Simulation summary

* ZrRhGa (space group P-6m2): r²SCAN+SOC formation energy -0.80 eV/atom
* FeCoPt2Ni4 (space group P-4m2, no. 115): DFT-r2SCAN formation energy -0.16 eV/atom
* In2AsSb (space group Ima2): PET-OMat-S (machine-learned potential) formation energy -0.16 eV/atom
* C14H26PdO6 (space group P-1, no. 2): vdW-DF2 (remark: doubtful: it includes the strain energy of another functional's geometry) formation energy -0.40 eV/atom
* Fe3GeTe2 (space group P6_3/mmc, no. 194): DFT-HSE06 (remark: doubtful: it includes the strain energy of another functional's geometry) formation energy -0.06 eV/atom
* MgZn2Cl6 (space group C2/m): vdW-DF2 (remark: doubtful: it includes the strain energy of another functional's geometry) formation energy -1.66 eV/atom
* Y2Ir6Al (space group C2/m, no. 12): DFT (LDA) (remark: doubtful: it includes the strain energy of another functional's geometry) formation energy -0.56 eV/atom
* Mo4N3 (space group I4/mmm, no. 139): SevenNet-0 (machine-learned potential) formation energy -0.35 eV/atom
* Mn2Al3Ga3 (space group P2/m, no. 10): DFT-HSE06 (remark: doubtful: it includes the strain energy of another functional's geometry) formation energy 0.03 eV/atom
* BaSrPt (space group P4/nmm, no. 129): PET-MAD-S 1.6 (machine-learned potential) formation energy -0.65 eV/atom
* BaCdSb2 (space group P4/nmm, no. 129): DFT-HSE06 (remark: doubtful: it includes the strain energy of another functional's geometry) formation energy -0.72 eV/atom
* VMo2PtSe8 (space group P2/m, no. 10): SOGGA (remark: doubtful: it includes the strain energy of another functional's geometry) formation energy -0.42 eV/atom
* LiTaO2 (space group P3m1, no. 156), P3m1 atomic arrangement with 25% mixed pairs: DFT-PBEsol formation energy -1.92 eV/atom
* CaV3O8 (space group C2/m, no. 12): MS0 (remark: doubtful: it includes the strain energy of another functional's geometry) formation energy -2.71 eV/atom
* ZnIn2Se4 (space group R3m, no. 160): DFT (LDA) (remark: doubtful: it includes the strain energy of another functional's geometry) formation energy -0.48 eV/atom
* EuMg5 (space group P6/mmm, no. 191): DFT-HSE06 formation energy -0.06 eV/atom
* BaMgAgGa2 (space group F222, no. 22): DFT-r2SCAN formation energy -0.34 eV/atom
* Mg4Au3In (space group P4/mmm, no. 123): SCAN+rVV10 (remark: doubtful: it includes the strain energy of another functional's geometry) formation energy -0.61 eV/atom
* Pt3Al (space group I4/mcm, no. 140): DFT (LDA) (remark: doubtful: it includes the strain energy of another functional's geometry) formation energy -0.72 eV/atom [experiment: Pt3Al (P4/mbm): formation enthalpy = -280 kJ/mol (quoted from the de Boer 1988 and Pretorius 1991 compilations)]
* Zn2Cd2S2SeTe (space group Aem2, no. 39): DFT-PBEsol formation energy -0.57 eV/atom
* Pt2VMo2Se10 (space group P-3m1): rVV10 formation energy -0.36 eV/atom
* ScZrBi (space group P4/nmm): PET-OMat-S (machine-learned potential) formation energy -0.46 eV/atom
* cytosine monohydrate (C4H7N3O2): r²SCAN+rVV10 formation energy -0.26 eV/atom
* Ga5Al2As5Sb2 (space group R3m, no. 160): PET-OMAD-S+D3(BJ) (machine-learned potential) formation energy -0.19 eV/atom